Computed values

Sc3AlO6 (R3), on the lattice of Ga3AlO6 / GW (G0W0 from PBE) / calculated bandgap energy: 7.08 eV
GePb5C5Sn (Cm), biaxial ε_∥ = +2%, (001) plane / DFT-PBEsol / energy relative to the unstrained structure: 8.574 meV per atom / mean in-plane stress (negative in compression): 3.444 GPa
Sn2Te3S (Cm), biaxial ε_∥ = +3%, (010) plane / r2SCAN+D3(BJ) / V/N: 31.2 Å³/atom
wurtzite ZnTe (P63mc) / GW (G0W0 from PBE) / calculated bandgap energy: 1.97 eV [experiment: ZnTe (P63mc): band gap 2.3 eV (nanostructure, micro-photoluminescence of single nanowires at room temperature)]
Mg3Sb2 (P-3m1), biaxial ε_∥ = -1.5%, (0001) plane / DFT (LDA) / calculated minimum direct band gap: 1.211 eV
high-temperature hexagonal CsCuCl3 (P6_3/mmc), under an applied pressure of 1.5 GPa / CHGNet 0.3.0 (machine-learned potential) / V/N: 25.6 Å³/atom [experiment: CsCuCl3 (P6122) at ambient pressure: volume 26.94 Å³/atom (diffraction)]
wurtzite InAs (P63mc) / DFT (LDA) / minimum optical phonon frequency ω_min at the Γ point (imaginary modes negative): 37.05 1/cm
B19 TiPd (Pmma), ε_[010] = +3%, uniaxial / DFT-PBE / V/N: 15.9 Å³/atom [experiment: unstrained TiPd (Pm-3m): volume 16.08 Å³/atom (diffraction)]